Compound	Space group	Case	Functional	Remark	Result	expt.
ZnMg3Se3Te	Pm, No. 6	-	PET-OMat-S (machine-learned potential)	-	volume 28 Å³/atom	-
Ti7Ge	Pm-3, No. 200	-	HSE06	-	density of states within about 0.2 eV of the Fermi level 0.923 states/eV per atom	-
SrAs2	P21/m, No. 11	-	r²SCAN	-	lowest optical phonon at the zone centre (negative if imaginary) 69.17 cm⁻¹	-
La4As	Pm-3m, No. 221	-	PBEsol	-	formation energy -0.3 eV/atom	-
ZnLiAgTe2	P3m1, No. 156	-	CAM-B3LYP	-	calculated band gap 3.7 eV	-
Ag5ZrO3	P31m, No. 157	-	PBEsol	without LO-TO splitting	highest zone-center phonon 664 cm-1	-
YTeH	C2/m, No. 12	-	r2SCAN+rVV10	-	calculated band gap 0.7 eV	-
full-Heusler SnCo2Mn	-	(001)-plane biaxial strain: +3%	LDA	-	magnetic moment 1.3 μB/atom	unstrained SnCo2Mn (Fm-3m): saturation moment per atom 1.27 μB (saturation magnetisation)
MoV6	R-3, No. 148	-	MACE-MPA-0 (machine-learned potential)	-	elastic constant C44 61.16 GPa; Poisson's ratio (Hill average) 0.409; longitudinal speed of sound in a polycrystal 5.912 km/s; transverse speed of sound in a polycrystal 2.325 km/s; elastic Debye temperature 327.8 K	-
Zr2As	I4/mmm, No. 139	+2% strain applied along the [001] axis	LDA	-	density of states within about 0.2 eV of the Fermi level 0.618 states/eV per atom	-
CrYF6	R-3, No. 148	in the BiCrF6 lattice	PBEsol+U	-	magnetic moment 0.4 μB/atom	-
TiHgCu2SSe3	Cm, No. 8	-	PET-MAD-S 1.6 (machine-learned potential)	-	bulk modulus 65 GPa	-